How well do first-principles methods describe Ca3Al2Si3O12 garnet?

### Density
| source | value | notes |
|---|---|---|
| expt. | 3.59 g/cm³ | grossular, synthetic |
| expt. | 3.65 g/cm³ | grossular garnet, natural hessonite |
| expt. | 3.5 g/cm³ | grossular garnet, specific gravity of mineral |
| r2SCAN0 | 3.66 g/cm³ | calculated |
| r2SCANh | 3.62 g/cm³ | calculated |
| HSE06+D3 | 3.69 g/cm³ | calculated |
| r2SCAN | 3.6 g/cm³ | calculated |
| HSE06 | 3.6 g/cm³ | calculated |
| r2SCAN+rVV10 | 3.63 g/cm³ | calculated |

### Shear modulus
| source | value | notes |
|---|---|---|
| expt. | 107 GPa | cubic garnet, single crystal, resonant ultrasound spectroscopy |
| expt. | 107.4 GPa | cubic garnet, ceramic, ultrasonic interferometry |
| r2SCAN | 109 GPa | calculated |
| PBE | 96.6 GPa | calculated |
| r2SCAN+rVV10 | 110 GPa | calculated |
| rev-vdW-DF2 | 102 GPa | calculated |
| vdW-DF-cx | 102 GPa | calculated |
| PBE0 | 107 GPa | calculated |
| PBEsol | 101 GPa | calculated |
| r2SCAN+D4 | 110 GPa | calculated |
| HSE06 | 107 GPa | calculated |
| SCAN | 109 GPa | calculated |
| r2SCAN+D3 | 111 GPa | calculated |
| HSEsol | 111 GPa | calculated |
| LDA | 108 GPa | calculated |
| BEEF-vdW | 97.6 GPa | calculated |

### Volume
| source | value | notes |
|---|---|---|
| expt. | 10.41 Å³/atom | 348 K, diffraction |
| expt. | 10.40 Å³/atom | diffraction |
| PBE | 10.7 Å³/atom | calculated |
| PBE0 | 10.39 Å³/atom | calculated |
| HSE06 | 10.4 Å³/atom | calculated |
| r2SCAN | 10.39 Å³/atom | calculated |
| PBE+D3 | 10.46 Å³/atom | calculated |
| LDA | 10.04 Å³/atom | calculated |
| revPBE+D3 | 10.45 Å³/atom | calculated |
| rev-vdW-DF2 | 10.5 Å³/atom | calculated |
| PBEsol | 10.37 Å³/atom | calculated |
| BEEF-vdW | 10.73 Å³/atom | calculated |
| r2SCAN, at 300 K with vibrations | 10.51 Å³/atom | calculated |
| LAK | 10.48 Å³/atom | calculated |
| PBEsol, at 300 K with vibrations, on the crystal relaxed again in that | 10.5 Å³/atom | calculated |
| vdW-DF-cx | 10.43 Å³/atom | calculated |

### Bulk modulus
| source | value | notes |
|---|---|---|
| expt. | 166.6 GPa | grossular garnet, 300 K, isothermal |
| PBE | 152 GPa | calculated |
| BEEF-vdW | 151 GPa | calculated |
| optB86b-vdW | 162 GPa | calculated |
| r2SCAN | 171 GPa | calculated |
| B3LYP | 162 GPa | calculated |
| PBEsol | 163 GPa | calculated |
| PBE0 | 168 GPa | calculated |
| HSE06 | 168 GPa | calculated |
| r2SCAN, Reuss's bound at 300 K | 164 GPa | calculated |
| LAK | 174 GPa | calculated |
| LDA | 177 GPa | calculated |
| r2SCAN+rVV10 | 175 GPa | calculated |
| r2SCANh | 175 GPa | calculated |
| HSEsol | 176 GPa | calculated |

### Poisson's ratio
| source | value | notes |
|---|---|---|
| expt. | 0.24 | grossular, isotropic mean value for mineral |
| expt. | 0.237 | grossular garnet, 300 K, isotropic average from elastic moduli |
| PBE0 | 0.237 | calculated |
| PBEsol | 0.242 | calculated |
| rVV10 | 0.24 | calculated |
| HSE06 | 0.237 | calculated |
| revTPSS | 0.24 | calculated |
| revPBE+D3 | 0.235 | calculated |
| LDA | 0.246 | calculated |
| r2SCAN | 0.238 | calculated |
| HSE06+D3 | 0.237 | calculated |
| LAK | 0.237 | calculated |
| PBE | 0.238 | calculated |
| r2SCAN0 | 0.237 | calculated |
| r2SCAN+D4 | 0.238 | calculated |
| r2SCANh | 0.238 | calculated |

### Mean speed of sound
| source | value | notes |
|---|---|---|
| expt. | 5.981 km/s | measured elastic constants |
| r2SCAN | 6.09 km/s | calculated |

### Static dielectric constant
| source | value | notes |
|---|---|---|
| expt. | 7.6 | grossularite garnet |
| expt. | 8.53 | grossular, 298 K |
| PBEsol | 9.18 | calculated |
| PBE0 | 8.74 | calculated |
| r2SCAN | 8.6 | calculated |
| HSEsol | 8.47 | calculated |
| HSE06 | 8.77 | calculated |
| r2SCANh | 8.4 | calculated |
| r2SCAN0 | 8.2 | calculated |
| r2SCAN+rVV10 | 8.45 | calculated |
| revPBE | 10.1 | calculated |
| LDA | 8.78 | calculated |
| RPBE | 10.2 | calculated |
| r2SCAN+D4 | 8.5 | calculated |
| PBE | 9.66 | calculated |
| r2SCAN+D3 | 8.44 | calculated |

### Transverse speed of sound
| source | value | notes |
|---|---|---|
| expt. | 5.498 km/s | 295 K, Voigt-Reuss-Hill average of measured elastic constants |
| r2SCAN+D4 | 5.52 km/s | calculated |
| r2SCAN | 5.49 km/s | calculated |
| LDA | 5.39 km/s | calculated |
| PBEsol | 5.3 km/s | calculated |
| PBE | 5.26 km/s | calculated |
| vdW-DF-cx | 5.34 km/s | calculated |
| PBE+D3 | 5.33 km/s | calculated |
| optB88-vdW | 5.37 km/s | calculated |
| r2SCAN+rVV10 | 5.52 km/s | calculated |
| BEEF-vdW | 5.29 km/s | calculated |
| MS2 | 5.43 km/s | calculated |
| AM05 | 5.29 km/s | calculated |
| vdW-DF2 | 5.33 km/s | calculated |
| rVV10 | 5.33 km/s | calculated |

### C44
| source | value | notes |
|---|---|---|
| expt. | 105 GPa | 295 K, Brillouin scattering |
| expt. | 102.9 GPa | grossular garnet, single crystal, 300 K |
| expt. | 104.6 GPa | grossular, garnet, single crystal, 298 K, 99 mol% grossular |
| HSE06 | 103 GPa | calculated |
| AM05 | 96.5 GPa | calculated |
| r2SCAN+D4 | 106 GPa | calculated |
| optB86b-vdW | 97.6 GPa | calculated |
| PBE0 | 103 GPa | calculated |
| LAK | 106 GPa | calculated |
| PBE+D3 | 97.2 GPa | calculated |
| rVV10 | 95.5 GPa | calculated |
| LDA | 103 GPa | calculated |
| revTPSS | 97.1 GPa | calculated |
| r2SCAN | 104 GPa | calculated |
| optB88-vdW | 98 GPa | calculated |
| PBEsol | 96.9 GPa | calculated |
| PBE | 93.6 GPa | calculated |

### Formation energy
| source | value | notes |
|---|---|---|
| expt. | -6646.2 kJ/mol, or -3.4442 eV/atom | formation enthalpy, grossular, 298 K |
| expt. | -6632.8 kJ/mol, or -3.4372 eV/atom | formation enthalpy, grossular, 298 K, calorimetry |
| expt. | -6636.5 kJ/mol, or -3.4391 eV/atom | formation enthalpy, grossular, 298 K, derived from experimental results |
| HSE06 | -3.148 eV/atom | calculated |
| PBE | -3.01 eV/atom | calculated |
| r2SCAN0 | -3.371 eV/atom | calculated |
| LAK | -3.295 eV/atom | calculated |
| rev-vdW-DF2 | -3.221 eV/atom | calculated |
| vdW-DF2 | -3.306 eV/atom | calculated |
| SCAN | -3.346 eV/atom | calculated |
| MS2 | -3.123 eV/atom | calculated |
| LDA | -3.438 eV/atom | calculated |
| PBE0 | -3.164 eV/atom | calculated |
| B3LYP | -3.302 eV/atom | calculated |
| PBEsol | -3.127 eV/atom | calculated |
| r2SCAN | -3.313 eV/atom | calculated |
| r2SCAN+rVV10 | -3.375 eV/atom | calculated |